First-principles data

According to PBEsol, VNb in Pmm2 has a density of states within about 0.2 eV of the Fermi level of 1.608 states/eV per atom, a shear modulus (Hill average) of 24.21 GPa, a Young's modulus (Hill average) of 69.57 GPa, a Poisson's ratio (Hill average) of 0.437, a longitudinal speed of sound in a polycrystal of 5.267 km/s and a transverse speed of sound in a polycrystal of 1.761 km/s. Experimentally, VNb (alloy, Im-3m) has a shear modulus of 39.7 GPa (Hill average of constants from in-situ neutron diffraction), a Young's modulus of 109.7 GPa (Hill average of constants from in-situ neutron diffraction) and a Poisson's ratio of 0.381 (Hill average of constants from in-situ neutron diffraction).
At the LDA level, TaVSi<sub>2</sub>As<sub>2</sub> in P4mm (under biaxial strain of +3.6% in the (110) plane, other dimensions fixed) shows a density of states within about 0.2 eV of the Fermi level of 0.271 states/eV per atom, an energy relative to the unstrained cell of 47.57 meV/atom and a mean in-plane stress, positive in tension of 13.14 GPa.
According to PBEsol, Au<sub>4</sub>InSb<sub>3</sub> in Cmmm (+0.75% (010) biaxial strain) has a density of states within about 0.2 eV of the Fermi level of 0.449 states/eV per atom, an energy relative to the unstrained cell of 1.601 meV/atom and a mean in-plane stress, positive in tension of 1.461 GPa.
At the vdW-DF-cx level, CoZn in Pmmn shows a density of states within about 0.2 eV of the Fermi level of 0.670 states/eV per atom, a mean Fermi velocity of 3.278 10⁵ m/s, a spin polarisation near the Fermi level of -35.55 % and a largest spin moment on one atom of 1.245 μB.
According to PBEsol, SrRhNiBiSb in P4/nmm (sheared by +2.25% between the [100] and [001] axes) has a density of states within about 0.2 eV of the Fermi level of 0.699 states/eV per atom and a shear stress of 0.668 GPa.
According to PBEsol, CoCuSb in F-43m has a density of states within about 0.2 eV of the Fermi level of 0.889 states/eV per atom, a mean Fermi velocity of 4.550 10⁵ m/s, an elastic constant C11 of 120.1 GPa, an elastic constant C12 of 127.8 GPa and an elastic constant C44 of 19.39 GPa.
According to PBEsol, CoFe in Cmme (sheared by +1.12% between the [010] and [100] axes) has a density of states within about 0.2 eV of the Fermi level of 1.135 states/eV per atom, a mean Fermi velocity of 2.704 10⁵ m/s, a spin polarisation near the Fermi level of -58.69 %, a largest spin moment on one atom of 2.414 μB, an energy relative to the unstrained cell of 0.622 meV/atom and a shear stress of 1.574 GPa. In experiments on unstrained CoFe (Pm-3m), the ordered moment is 2.8 μB (for Fe, ordered alloy, approximate, neutron diffraction and magnetization).
At the optB88-vdW level, NbW5Mo in Fmm2 (+2.25% biaxial strain in the (001) plane) shows a density of states within about 0.2 eV of the Fermi level of 0.464 states/eV per atom.
According to PBEsol, VGe2 in P6222 (+3.6% biaxial strain in the (11-20) plane, other dimensions held) has a density of states within about 0.2 eV of the Fermi level of 0.698 states/eV per atom, an energy relative to the unstrained cell of 40.87 meV/atom and a mean in-plane stress, positive in tension of 11.63 GPa.
At the LDA level, NbMoGa<sub>6</sub> in P4/mmm shows a density of states within about 0.2 eV of the Fermi level of 0.478 states/eV per atom, a spin polarisation near the Fermi level of 12.60 % and a largest spin moment on one atom of 0.205 μB.
At the PBEsol level, Nb3Co2Al3 in P-62m shows a density of states within about 0.2 eV of the Fermi level of 0.710 states/eV per atom, a spin polarisation near the Fermi level of -0.18 %, a shear modulus (Hill average) of 77.20 GPa, a Young's modulus (Hill average) of 201.0 GPa, an elastic constant C11 of 269.1 GPa and an elastic constant C12 of 109.5 GPa.
According to SCAN, TiNi<sub>2</sub>Al<sub>5</sub> in I4/mmm has a density of states within about 0.2 eV of the Fermi level of 0.295 states/eV per atom.